Calculated properties

With PBEsol+DMFT, we obtain for Ni2P (I4/mcm) (at 8 GPa) a max. long-lived d moment (PM state) of 0.054 Bohr magnetons, a maximum short-time (τ = 0) d-shell moment of 0.969 Bohr magnetons and a quasiparticle mass renormalisation of 1.235.
Calculations on ordered MnRu2Al1.5In1.5 (I4/mmm) with HSE06 hybrid DFT yield a calculated electronic band gap of 0.00 eV.
With GFN1-xTB (tight binding), we obtain for TiSi3C4 (P-4m2) (at 4 GPa) an average volume per atom of 11.1 Å^3/atom.
Calculations on CsCl-type KH (Pm-3m) (+2.4% biaxial strain in the (001) plane, other dimensions held) with r2SCAN meta-GGA (remark: doubtful) yield a lowest optical-branch frequency at the BZ center (negative for an imaginary mode) of 380.5 cm⁻¹.
With DFT (PBEsol), we obtain for AgP2 (P21/c) ((100) in-plane biaxial strain of -1%) an average volume per atom of 18.0 Å^3/atom. As measured, unstrained AgP2 (P21/c) has a volume of 18.76 Å³/atom (diffraction).
Calculations on Na2LiRhH6 (P-3m1) (+1.6% biaxial strain in the (0001) plane) with PET-MAD-S 1.6 (machine-learned potential) (remark: without LO-TO splitting) yield a top zone-centre optical mode of 1868 cm⁻¹.
With HSE06 hybrid DFT, we obtain for Li2BeSnS4 (I-4) (on the lattice of Li2BeSnSe4) a calculated electronic band gap of 3.39 eV.
With DFT (PBEsol), we obtain for ordered MgSn2Se2.5Te0.5 (P3m1) an enthalpy of formation of -0.63 eV atom⁻¹.
With DFT (PBEsol), we obtain for ordered Zn0.5Hg0.5Se (Cm) (under uniaxial strain of -1% in the [001] direction) a lowest optical-branch frequency at the BZ center (negative for an imaginary mode) of 19.31 cm⁻¹.
Calculations on PbRuTeO6 (P312) (at 5 GPa) with HSE06 hybrid DFT yield a largest on-site spin moment of 1.296 Bohr magnetons.
With WC, we obtain for Sc3C2 (R-3m) (remark: doubtful: it includes the strain energy of another functional's geometry) a total energy with respect to the P-3m1 structure of 8.18 meV/atom.
Calculations on LiVCoAl (F-43m) with vdW-DF-cx yield a lowest optical-branch frequency at the BZ center (negative for an imaginary mode) of 240.8 cm⁻¹.
With DFT (PBEsol), we obtain for Na2HgTe (Fm-3m) a C44 of 13.85 GPa, a ν_VRH of 0.236, a longitudinal acoustic velocity (polycrystalline average) of 2.766 km/s, a S-wave velocity of the polycrystalline material of 1.625 km/s and a Debye temperature from elastic wave velocities of 180.0 K.
Calculations on Pt4AuCu (P4/mmm) with r2SCAN+rVV10 yield an average volume per atom of 14.8 Å^3/atom.
With DFT (PBEsol), we obtain for InAlSb2 (P-4m2) (-0.8% biaxial strain in the (001) plane) a lowest optical-branch frequency at the BZ center (negative for an imaginary mode) of 34.18 cm⁻¹.
With MS-PBEl, we obtain for Co2AlSi2 (P-3m1) (+2% biaxial strain in the (0001) plane) an average volume per atom of 12.5 Å^3/atom.